Simulation summary

DFT-PBEsol predicts that PtCo2Ge6 (space group Immm) has a calculated electronic band gap of 0.00 eV.
PBE0 predicts that YScInN3 (space group P3m1) (applied [11-20]–[1-100] shear of +4.5%) has a calculated electronic band gap of 2.81 eV.
GW (G0W0@LDA) gives Cs2PdC2 (space group P-3m1) (at a pressure of 0.5 GPa) a calculated electronic band gap of 2.40 eV.
HSEsol gives Sc2O2Se (space group I4/mmm) (at a pressure of 9 GPa) a calculated electronic band gap of 2.00 eV.
DFT-HSE06 gives ordered CuSn0.5Ge0.5O3 (space group R3) a calculated electronic band gap of 0.00 eV.
DFT-r2SCAN gives RuTiO4 (space group Cmmm) a calculated electronic band gap of 0.00 eV.
DFT-PBE gives ordered AlP0.5As0.5 (space group P3m1) (applied [1-100]–[0001] shear of +1.2%) a calculated electronic band gap of 1.70 eV.
DFT (LDA) gives CSi3O8 (space group C2/m) a calculated electronic band gap of 3.11 eV.
HSE06@PBE gives wurtzite lithium iodide (under biaxial strain of +2.4% in the (0001) plane, other dimensions fixed) a calculated electronic band gap of 5.08 eV. Experiment gives LiI (P63mc) an optical gap of 6.12 eV (film, exciton spectrum).
DFT-PBEsol predicts that MnCoPdNi (space group Pmm2) (under biaxial strain of +1.5% in the (100) plane) has a calculated electronic band gap of 0.00 eV.
DFT-PBEsol predicts that ordered GaAs0.5Sb0.5 (space group P-4m2) (at a pressure of 1 GPa) has a calculated electronic band gap of 0.00 eV. Measurements on GaAs0.5Sb0.5 (alloy, F-43m) at ambient pressure find a band gap of 0.81 eV.
GW (G0W0@PBEsol) predicts that 2H-tungsten telluride has a calculated electronic band gap of 1.15 eV. Experiment gives WTe2 (Pmn21) a band gap of 0.07 eV (nanostructure, 1 layer, micro-focus laser ARPES at 30-40 K).
HSE06@PBE gives a two-dimensional crystal of Hf3S5Te a calculated electronic band gap of 1.76 eV.
WC predicts that GeSi2O6 (space group C222) has a calculated electronic band gap of 4.66 eV.
HSE06@PBE gives GeSiN2O (space group P2_1) (under biaxial strain of +1.5% in the (100) plane) a calculated electronic band gap of 4.94 eV.
DFT-PBE gives Ga4Sb3Bi (space group P-4m2) (cell parameters taken from Ga4As3Bi) a calculated electronic band gap of 0.30 eV.